First-principles data

r²SCAN+rVV10 run on ZnPdF₆ (zinc palladium fluoride) [No. 148] finished: decomposition energy per F₂ released = 3.15 eV per molecule, weight fraction released as F₂ in the first step = 6.6 %
r²SCAN+rVV10 run on K₂Mn₄GeTe₃ [No. 38] finished: net magnetic moment μ = 0.0 Bohr magnetons per atom
r2SCAN run on VTcBr₂Cl₄ [No. 5] finished: formation enthalpy = -1.2 eV per atom
r2SCAN run on intermetallic Lu₃RhPd₂Ga₃ [No. 189] finished: net magnetic moment μ = 0.0 Bohr magnetons per atom
r²SCAN+rVV10 run on TlSnF₃ (thallium tin fluoride) [No. 8] finished: mean atomic volume = 19 Å3/atom
PBE run on Mn₇B₈ (manganese boride) [No. 8] finished: formation enthalpy = -0.4 eV per atom
PBE run on Hg2SiTe4 [I41/a] finished: net magnetic moment μ = 0.0 Bohr magnetons per atom
r²SCAN+rVV10 run on KOsWO₆ (potassium osmium tungsten oxide) [No. 74] finished: mean atomic volume = 15 Å3/atom
r2SCAN run on CoGa4 [Im-3m] finished: formation enthalpy = -0.1 eV per atom
r²SCAN+rVV10 run on SnIBr [No. 62] finished: crystallographic density Dx = 5.38 g/cc, E_hull (compound itself excluded from the hull) = 22 meV per atom, energy of cohesion = 2.80 eV per atom
r²SCAN+rVV10 run on ZnIn₂S₄ (zinc indium sulfide) [No. 4] finished: mean atomic volume = 25 Å3/atom [experiment: ZnIn2S4 (R3m): volume 22.65 Å³/atom (diffraction)]
PBEsol+DMFT at 600 K with a fixed double counting run on AcMnSi (actinium manganese silicide) [No. 129], double counting: fixed, kelvin: 600 finished: spectral weight on magnetic ions normalised to the total at the poorer edge of the DMFT energy gap, assigned 0 if there is no gap or a broad band sets it = 0.0 %